Na in Im-3m / PBEsol / resistivity at 300 K: 4 μΩ cm [lab value: resistivity 4.76 μΩ cm (bcc)]
TaN in P$\bar{6}$2m, at p = 3 GPa / r2SCAN / resistivity at 300 K: 11 μΩ cm [lab value: TaN (ε, P-62m) at ambient pressure: resistivity 128 μΩ cm]
gamma-TiAl in P4/mmm, at 20 GPa / PBEsol / resistivity at 300 K: 16 μΩ cm [lab value: TiAl (phase not stated) at ambient pressure: resistivity 48.5 μΩ cm (fused sample)]
NbTaVC$_{2}$ in R3m / PBEsol / resistivity at 300 K: 16 μΩ cm
WNbC$_{2}$ in P$\bar{6}$m2 / r2SCAN / resistivity at 300 K: 31 μΩ cm
rock-salt ScP, at p = 16 GPa / PBEsol / resistivity at 300 K: 8 μΩ cm
RhCuAl$_{2}$ in P4/mmm / PBEsol / resistivity at 300 K: 10 μΩ cm
ordered Ti$_{0.25}$Zr$_{0.75}$N in P4/mmm / PBEsol / resistivity at 300 K: 21 μΩ cm
body-centered tetragonal In, +1% equibiaxial strain in (110) / PBEsol / resistivity at 300 K: 8 μΩ cm [lab value: unstrained In (I4/mmm): resistivity 8.37 μΩ cm (293 K, handbook value)]
In$_{2}$NAs in R3m / PBEsol (remark: doubtful) / resistivity at 300 K: 69 μΩ cm
rock-salt ScSb in Fm$\bar{3}$m / r2SCAN / resistivity at 300 K: 17 μΩ cm
CrB-type CaSi, at p = 2 GPa / PBEsol / resistivity at 300 K: 30 μΩ cm [lab value: CaSi (CrB type, Cmcm) at ambient pressure: resistivity 61.8 μΩ cm (300 K, four-point van der Pauw)]
body-centered cubic Mo / PBEsol / resistivity at 300 K: 5 μΩ cm [lab value: resistivity 5.2 μΩ cm (293 K)]
NaTl-type LiAl / PBEsol / resistivity at 300 K: 35 μΩ cm [lab value: resistivity 10 μΩ cm (NaTl type, approximate value)]
HfZr$_{2}$NbN$_{4}$ in I$\bar{4}$m2 / PBEsol / resistivity at 300 K: 26 μΩ cm
Mo$_{3}$Ni in Pm$\bar{3}$m / r2SCAN / resistivity at 300 K: 12 μΩ cm
WC-type MoP, at p = 6 GPa / r2SCAN / resistivity at 300 K: 10 μΩ cm
body-centered cubic V, uniaxial strain ε = +1.5% along [001] / PBEsol (remark: doubtful) / resistivity at 300 K: 24 μΩ cm [lab value: unstrained V (bcc, Im-3m): resistivity 20.1 μΩ cm (300 K, recommended, pure, corrected for thermal expansion)]
B2 TaMo, fixed WMo cell / r2SCAN / resistivity at 300 K: 4 μΩ cm
AlB2-type NbB2 in P6/mmm, +1% biaxial strain in the (11-20) plane / PBEsol / resistivity at 300 K: 9 μΩ cm [lab value: unstrained NbB2 (P6/mmm): resistivity 32 μΩ cm (300 K)]
LaTe in P6$_{3}$/mmc / PBEsol / resistivity at 300 K: 42 μΩ cm [lab value: LaTe (NaCl type, Fm-3m): resistivity 50 μΩ cm]
ZrWN in P3m1, fixed ZrWC cell / r2SCAN / resistivity at 300 K: 35 μΩ cm
fcc Cu, -0.8% equibiaxial strain in (001) / PBEsol / resistivity at 300 K: 2 μΩ cm [lab value: unstrained Cu (fcc, Fm-3m): resistivity 1.68 μΩ cm (273 K)]
ordered W$_{0.5}$Mo$_{0.5}$Si$_{2}$ in Cmmm / PBEsol / resistivity at 300 K: 13 μΩ cm
Be in P63/mmc / PBEsol (remark: doubtful) / resistivity at 300 K: 3 μΩ cm [lab value: resistivity 4 μΩ cm (α hcp, 293 K)]
K in Im-3m, at 2 GPa / r2SCAN / resistivity at 300 K: 2 μΩ cm [lab value: K (bcc, Im-3m) at ambient pressure: resistivity 7 μΩ cm]
B2 TiRu in Pm$\bar{3}$m / r2SCAN / resistivity at 300 K: 5 μΩ cm
TiVMoC$_{2}$ in R3m / PBEsol / resistivity at 300 K: 20 μΩ cm
CuPt in P$\bar{6}$m2 / PBEsol / resistivity at 300 K: 4 μΩ cm
rock-salt NbC in Fm$\bar{3}$m / PBEsol / resistivity at 300 K: 18 μΩ cm [lab value: resistivity 51.1 μΩ cm (298 K)]
epsilon-Ti$_{2}$N, uniaxial strain ε = +0.8% along [110] / PBEsol / resistivity at 300 K: 22 μΩ cm
LaIn3 in Pm-3m, +4.5% uniaxial strain along [110] / r2SCAN / resistivity at 300 K: 19 μΩ cm [lab value: unstrained LaIn3 (AuCu3 type, Pm-3m): resistivity 15.7 μΩ cm (single crystal, 300 K, four-probe dc)]